{"formula": "intermetallic BaAlSn", "sg": "No. 187", "xc": "vdW-DF2", "minimum optical phonon frequency ω_min at the Γ point (imaginary modes negative) [cm⁻¹]": -90.27}
{"formula": "4H-silicon carbide", "case": "+0.75% isotropic strain within the (0001) plane", "xc": "LDA", "lattice parameter a [angstrom]": 3.089, "c-axis length [angstrom]": 10.02, "mass per unit volume [g cm⁻³]": 3.216, "average nearest-neighbor distance ⟨dNN⟩ [angstrom]": 1.886, "min. C–1NN distance [angstrom]": 1.883, "maximum first-shell C–neighbour separation r_max [angstrom]": 1.889, "lab value": "unstrained SiC (4H, P63mc): a = 3.08 Å (may contain about 1 at% Al, X-ray diffraction), density = 3.21 g/cm³"}
{"formula": "intermetallic ErCr₆In₆", "sg": "No. 65", "xc": "PBE", "volume [Å3/atom]": 19.6}
{"formula": "magnesium lanthanum oxide MgLa₂O₄", "sg": "No. 139", "xc": "PBEsol", "volume [Å3/atom]": 13.3}
{"formula": "La2CoSnO6", "sg": "Fm-3m", "xc": "PBE", "mass per unit volume [g cm⁻³]": 7.010, "average nearest-neighbor distance ⟨dNN⟩ [angstrom]": 2.172, "lattice parameter a [angstrom]": 8.054, "mean bond length between the Sn site and its 6 nearest neighbours [angstrom]": 2.027}
{"formula": "GeSi₄C₅", "sg": "No. 44", "xc": "r2SCAN", "remark": "doubtful", "directionally averaged hole effective mass (harmonic mean) [m_e]": 0.521}
{"formula": "intermetallic RhCo₃", "sg": "No. 187", "xc": "revPBE", "remark": "doubtful: it includes the strain energy of another functional's geometry", "relative energy E_rel (reference: Cmmm structure) [meV atom⁻¹]": -8.72}
{"formula": "Hf₂SSe₃", "case": "freestanding sheet, under an in-plane biaxial strain of +6%", "xc": "PBEsol", "EA [eV]": 4.95}
{"formula": "KO3Br", "sg": "R3m", "case": "-3% biaxial strain in the (0001) plane", "xc": "GLLB-SC", "directionally averaged hole effective mass (harmonic mean) [m_e]": 1.390}
{"formula": "Ga₅P₂As₃", "sg": "No. 160", "case": "-1.5% isotropic strain within the (0001) plane", "xc": "GFN1-xTB (tight binding)", "volume [Å3/atom]": 22.9}
{"formula": "lead platinum sulfide PbPtS₄", "sg": "No. 164", "case": "same cell size and shape as SnPtS₄", "xc": "optB88-vdW", "minimum optical phonon frequency ω_min at the Γ point (imaginary modes negative) [cm⁻¹]": 27.90}
{"formula": "hexagonal BaVSe₃", "case": "-3% isotropic strain within the (0001) plane", "xc": "PBE", "lattice parameter a [angstrom]": 6.805, "c-axis length [angstrom]": 6.124, "mass per unit volume [g cm⁻³]": 5.749, "average nearest-neighbor distance ⟨dNN⟩ [angstrom]": 2.695, "min. Ba–1NN distance [angstrom]": 3.403, "maximum first-shell Ba–neighbour separation r_max [angstrom]": 3.619, "lab value": "unstrained BaVSe3 (P63/mmc): a = 6.999, c = 5.862 Å (diffraction)"}
{"formula": "Ni4Cu3Sn7", "sg": "P3m1", "xc": "PBE", "magnetization M [μB/atom]": 0.02}
{"formula": "boron selenide", "sg": "No. 167", "xc": "GLLB-SC", "theoretical minimum direct energy gap [eV]": 1.909}
{"formula": "scandium cadmium carbide ScCd₃C", "sg": "No. 221", "case": "same cell size and shape as ScAg₃C", "xc": "PBE", "remark": "doubtful", "density of states within about 0.2 eV of the Fermi energy [states/eV per atom]": 0.378}
{"formula": "intermetallic PdNi₂", "sg": "No. 15", "case": "+1.6% biaxial strain parallel to (010), zero out-of-plane strain", "xc": "PET-OMat-S (machine-learned potential)", "E_strain [meV atom⁻¹]": 8.223, "avg. in-plane stress (+ = tension) [GPa]": 6.278}